First-principles data

With r2SCAN+rVV10, we obtain for the (011) surface of Ba2SiTe2S2 (P21/m) (remark: about 0.7 eV more on a face of like energy; the crystal distorts in a learned potential) a depth of the valence band maximum below the vacuum level in semilocal DFT of 4.41 eV and a semilocal EA of 2.66 eV.

Calculations on the (211) surface of ZrNi4Ge2 (P42/mnm) (no spin) with r²SCAN yield a work function φ of 4.6 eV.

With r2SCAN+U+rVV10, we obtain for MnCs3Cl6 (I4/mmm) a formation enthalpy of -1.9 eV per atom.

With r²SCAN, we obtain for Heusler GaVRu2 a V/N of 13 Å3/atom.

With the study of a defect (r2SCAN+rVV10, against HSE06's band edges), we obtain for the Co_Sn defect in SnIn6Br8 (R-3) a defect formation energy E_f (EF at midgap, most favorable chemical potentials) of 0.56 eV.

Calculations on Ba4IrO6 (R-3c) with HSE yield a calculated direct gap Eg^dir of 1.56 eV and a calculated E_gap with SO coupling of 1.47 eV.

Calculations on Zn3IrSr3 (C2/m) with r²SCAN yield a V/N of 27 Å3/atom.

With HSE, we obtain for dolomite-type MgSnB2O6 an electron complexity factor (HSE06) of 1.1, a smallest principal electron effective mass (HSE06) of 0.57 m0, a HSE06 conduction-band effective mass in the heavy-mass direction of 1.34 m0, a smallest HSE06 direct gap between the first and second conduction bands near the band edge of 2.68 eV, an assured Fermi surface complexity factor for electrons from HSE06 of 1.1 and an assured electron density-of-states effective mass (HSE06) of 0.73 m0.

With HSE, we obtain for WHf15O32 (Cm) a calculated band gap of 2.3 eV.

With GGA-PBEsol, we obtain for kotulskite (PdTe) (P63/mmc) a density of 9.24 g/cm³, an E_hull (compound itself excluded from the hull) of 2 meV atom⁻¹ and a D(EF) of 0.52 per eV per atom. Experiment gives it a density of 9.18 g/cm³ (kotulskite, nickeline type).

With r2SCAN+U, we obtain for orthorhombic thulium manganite a V/N of 11 Å3/atom.

Calculations on ordered Ga0.25Al0.75N (Pm) with DD-RSH-CAM with spin-orbit coupling yield a calculated band gap of 5.7 eV. As measured, Ga0.25Al0.75N (alloy, wurtzite, P63mc) has a band gap of 5.25 eV (film, 300 K, deep-UV photoluminescence).

Calculations on the ZnNiLa (11-21) surface (P-62m) with the study of adsorption in HSE06 (starting from r2SCAN's structures) yield a HSE06 adsorption energy of COOH of -2.28 eV, a COOH adsorption energy minus HCOO adsorption energy with the HSE06 hybrid functional of 0.85 eV and a HSE06 adsorption energy of HCOO of -3.13 eV.

Calculations on VS2I2 (P-1) with HSE yield a calculated direct gap Eg^dir of 1.99 eV.

With RPBE, we obtain for the (11-20) surface of Zn5Se4S (R3m) (remark: relaxed again to a volume 9% larger than its try's) a DFT-RPBE adsorption energy E_ads of H of 1.74 eV.

Calculations on ordered HgTe0.2Se0.8 (P3m1) with r2SCAN+rVV10 yield a K0 of 50 GPa.

Calculations on the monoclinic double perovskite NbYbSr2O6 (010) surface with r2SCAN+rVV10 yield an E_surf of 1.4 J/m^2.

With r²SCAN, we obtain for Zr6ScN8 (Fm-3m) a K0 of 240 GPa.

Calculations on Zr15Y16SiO56 (R-3m) with r²SCAN yield a density of 5.41 g/cm³, an E_hull (compound itself excluded from the hull) of 64 meV atom⁻¹ and a cohesive energy (E_coh) of 7.32 eV per atom.

With r2SCAN+rVV10, we obtain for In2MoO6 (P321) a density of 6.43 g/cm³, an E_hull (compound itself excluded from the hull) of 17 meV atom⁻¹ and a cohesive energy (E_coh) of 5.10 eV per atom.

Calculations on PbBaSi2O6 (P21) with G₀W₀@r2SCAN yield a calculated electronic energy gap Eg in the G0W0 approximation of 6.09 eV.

Calculations on Ruddlesden–Popper Sr3Ti2O7 (I4/mmm) with HSE yield a net spin moment of 0.0 μ_B/atom.

Calculations on VIn3O6 (Ia-3) with r²SCAN yield a largest local moment of 1.55 μB and a volume magnetization μ0M of 0.00 T.

Calculations on the InAg3I6 (001) surface (P21) with r2SCAN+rVV10 yield an E_vac − E_VBM of 6.1 eV.